Computed values

crystal & space group & case & functional & result & measured \\
\hline
CuBeGaSe3 & Cc & (010) surface & r2SCAN meta-GGA & surface energy γ 0.47 J/m^2 & - \\
Li$_2$SeO$_4$ & P2$_1$/c, #14 & - & r2SCAN+rVV10 & net magnetic moment μ 0.00 μ_B/atom & - \\
stannite Cu2HgSiTe4 & I-42m & temperature: 900, bands: hse06, carriers: electrons, doping: 19 & strained cells' levels (r2SCAN, without spin-orbit coupling) & electron DP constant 4.5 eV & - \\
Zn3WN4 & Pmn21 & - & G0W0 with spin-orbit coupling & calculated band gap 3.77 eV & band gap = 4.0 eV (powder, diffuse reflectance) \\